At the revPBE level, a neutral vacant molybdenum site in hexagonal KMo2AgC2 (P-6m2) (24-atom cell) shows an average DOS within approximately ±0.4 eV of the Fermi level of 0.586 states/eV per atom.
According to GGA-PBEsol, trigonal TiTaNb2N4 (P3m1) has an average DOS within approximately ±0.4 eV of the Fermi level of 0.380 states/eV per atom.
According to HSE, the (11-20) surface of CsVBr3 (P63/mmc) (14.9 Å film) (remark: not the ground state) has an IP of 4.77 eV.
At the MACE-MPA-0 (machine-learned potential) level, In2Ga3AlAs5P (Cm) shows a Hill shear modulus of 28.65 GPa, a VRH-averaged elastic modulus E of 74.36 GPa, a maximum zone-centre vibrational frequency of the computational cell of 339.5 cm-1, a mixing enthalpy with respect to Cm In2Ga3AlP6 and Cm In2Ga3AlAs6 of 6.684 meV/atom, a Poisson's ratio νH in the Hill approximation of 0.298 and an empirically predicted hardness HV of 4.326 GPa.
At the LDA level, antimony on the molybdenum site in hexagonal WMoSe2Te2 (P-6m2) (1 in 4) (remark: doubtful: it includes the strain energy of another functional's geometry) shows a ΔE_sub of 2.99 eV.
According to HSE, the (110) surface of NaLiCl2 (P4/mmm) (10.7 Å film) has a computed bandgap energy of 6.59 eV.
According to GGA-PBE, the (11-20) rhombohedral Bi surface (9.2 Å film) has an avg. NN distance rNN of 3.065 Å, a distance between the top and bottom atomic planes of the slab of 6.699 Å and a shortest interatomic distance d_min of 3.065 Å.
According to MS2, a 2D sheet of trigonal WSSe (P3m1) (3 layers) has a computed direct gap Eg,dir of 1.191 eV. Experimentally, WSSe (alloy, P63/mmc) has an optical gap of 1.77 eV (1 layer, micro-photoluminescence peak).
According to AM05, a neutral vacant zinc site (next to 3 Al, 6 Pt and 4 Zn) in monoclinic Pt3Zn3Al2 (Pm) (32-atom cell, from the pure elements) (remark: doubtful: it includes the strain energy of another functional's geometry) has a defect formation energy of 1.53 eV.
At the GGA-PBE level, the (100) monoclinic CoNiSi4 surface (C2/m) (18.7 Å film) shows an average DOS within approximately ±0.2 eV of the Fermi level of 0.208 states/eV per atom.
According to GGA-PBE, the (11-20) delta-WN surface (7.2 Å film) has a vacuum work function of 4.52 eV. Experiment gives WN (phase not stated) a work function of 5 eV.
At the HSE06@PBE level, arsenic on the phosphorus site (site 4 of 6) in monoclinic ordered Ga0.125Al0.875P (Pm) (1 in 16) shows a computed largest Eg near the Fermi energy of 2.467 eV and a computed HOMO-LUMO energy gap ΔEHL of 2.467 eV.